Calculated properties

We ran RPBE on K2AgVS4 [Fddd] and found that its volume is 30.1 Å³ per atom. Experiment gives it a volume of 26.18 Å³/atom (diffraction).
We ran HSE on hexagonal FeGe [P6/mmm] and found that its magnetic moment is 1.36 μB per atom. As measured, FeGe (P213) has a net moment of 0.5 μB/atom (on a bulk sample).
When EuZn2P2 [P-3m1] is calculated with rev-vdW-DF2, the formation energy is -0.76 eV per atom.
When MoOCl2 [C2/m, monoclinic] is calculated with revPBE+D3, the lattice constant a is 12.643 Å, the lattice constant b is 3.768 Å, the lattice constant c is 6.508 Å and the cell angle β is 105.63 degrees. In experiments on MoOCl2 (C2/m), a = 12.721, b = 3.755, c = 6.524 Å (monoclinic NbOCl2-type layered, on the paper's own axes).
We ran G0W0@HSE06 on Na2Ga2GeS6 [Fdd2] (on the r2SCAN structure) and found that its computed least direct gap is 4.73 eV. Measurements on it find a band gap of 3.1 eV (orthorhombic).
We ran r2SCAN+rVV10, at 300 K with vibrations on rock-salt EuSe [Fm-3m] and found that its volume is 28.4 Å³ per atom. Experiment gives it a volume of 29.66 Å³/atom (diffraction).
We ran optB86b-vdW on Sr2Bi2O5 [Pnma, orthorhombic] and found that its volume is 18.8 Å³ per atom.
When alpha-B6O is calculated with optB86b-vdW, the lattice constant a is 5.389 Å and the lattice constant c is 12.298 Å. In experiments on B6O (R-3m), a = 5.385, c = 12.32 Å (rhombohedral, alpha-boron related, hexagonal setting, powder X-ray diffraction).
When BiMn2O5 [Pbam] is calculated with LDA (remark: in its own antiferromagnetic order), the magnetic moment is 0.00 μB per atom.
We ran HSE06+D3 on YAuGe [P6_3mc, hexagonal] and found that its Debye temperature is 315 K. Experimentally, it has a Debye temperature of 289 K (calorimetric, T^3 term of the low-temperature specific heat).
When ZnSnSb2 [I-42d, tetragonal] (r2SCAN+rVV10 optimized structure) is calculated with r2SCAN+rVV10 with independent particles and r2SCAN+rVV10's gap, where absorption reaches 1 per μm, the computed optical gap is 0.49 eV. As measured, ZnSnSb2 (I-42d) has a band gap of 0.4 eV (chalcopyrite, 298 K).
When Hf3Si2 [P4/mbm, tetragonal] is calculated with vdW-DF2, the formation energy is -0.53 eV per atom.
When rock-salt CrN is calculated with PBE0 (remark: in its own antiferromagnetic order), the magnetic moment is 0.00 μB per atom.
We ran r²SCAN on Bi4Ge3O12 [I-43d] and found that its isotropic shear modulus is 45.3 GPa, its isotropic Young's modulus is 108 GPa, its isotropic Poisson's ratio is 0.188, its elastic constant C11 is 120 GPa, its elastic constant C12 is 25.9 GPa and its elastic constant C13 is 25.9 GPa. Measurements on it find a C11 of 115.8 GPa (single crystal, 298 K) and a C12 of 27 GPa (single crystal, 298 K).
When B2 CsCl (r2SCAN+rVV10 optimized structure) is calculated with mTASK, the computed band gap is 8.24 eV. When it is measured, the band gap is 8.2 eV.
When β-LiGaO2 is calculated with LDA, the static dielectric constant is 6.8. Measurements on it find a static permittivity of 8.5 (for longitudinal-wave transducer element).